First-principles data

ordered NbAs0.25P0.75 (Cm) by GGA-PBEsol -> enthalpy of formation -1.02 eV atom⁻¹
Co2Al2Ge (P-3m1) by BEEF-vdW -> enthalpy of formation -0.37 eV atom⁻¹
CsAgSi2 (P42/mmc) by r²SCAN -> enthalpy of formation 0.50 eV atom⁻¹
ordered AlP0.6As0.4 (Imm2) by LDA -> enthalpy of formation -0.55 eV atom⁻¹
V2GeN (P63/mmc) by GGA-PBEsol -> enthalpy of formation -0.87 eV atom⁻¹
MgCd3SeTe2S (Pm) by PET-OMat-S (machine-learned potential) -> enthalpy of formation -0.65 eV atom⁻¹
ordered Hf0.5Zr0.5B2 (P6/mmm) by AM05 -> enthalpy of formation -1.10 eV atom⁻¹
Sc2SnAs (R-3m) by r2SCAN+D3(BJ)-ATM -> enthalpy of formation -1.12 eV atom⁻¹
HfRh (Cmcm) by r2SCAN-L (remark: doubtful: it includes the strain energy of another functional's geometry) -> enthalpy of formation -0.85 eV atom⁻¹; vs experiment: HfRh (Pm-3m): formation enthalpy = -192 kJ/mol (give or take 0.023)
BaPdCuSi (R3m) by vdW-DF -> enthalpy of formation -0.48 eV atom⁻¹
Sc3RhIn3Si2 (P-62m) by r2SCAN+D3(BJ)-ATM+SOC -> enthalpy of formation -0.69 eV atom⁻¹
CsAlSi (P-6m2) by PET-OMAD-S (machine-learned potential) -> enthalpy of formation 0.02 eV atom⁻¹
CsRb2AsF6 (R3) by mBEEF -> enthalpy of formation -2.71 eV atom⁻¹
ordered Hg0.5Zn0.5S (P3m1) by r²SCAN -> enthalpy of formation -0.57 eV atom⁻¹
Ca6SeTe3S2 (C2) by LDA (remark: doubtful: it includes the strain energy of another functional's geometry) -> enthalpy of formation -2.03 eV atom⁻¹
Lu4O (Pm-3m) by HSE (remark: doubtful: it includes the strain energy of another functional's geometry) -> enthalpy of formation -1.02 eV atom⁻¹
Pt2Ge3SeTe4 (Imm2) by PET-OMat-S (machine-learned potential) -> enthalpy of formation -0.11 eV atom⁻¹
CaRuSi2 (P4/mmm) by GGA-PBEsol -> enthalpy of formation -0.45 eV atom⁻¹
Al2CrN3 (C2/m) by HSE -> enthalpy of formation -1.16 eV atom⁻¹
LaBiAl2O6 (I4mm) by RPA@r2SCAN -> enthalpy of formation -2.97 eV atom⁻¹
Ti3Nb2Pd (P4/mmm) by HSE (remark: doubtful: it includes the strain energy of another functional's geometry) -> enthalpy of formation -0.17 eV atom⁻¹
Mg2AlNbO6 (R3) by r²SCAN -> enthalpy of formation -3.04 eV atom⁻¹
SrCaZn (P4/nmm) by AM05 -> enthalpy of formation -0.05 eV atom⁻¹
Sc2N (P-3m1) by HSE -> enthalpy of formation -1.33 eV atom⁻¹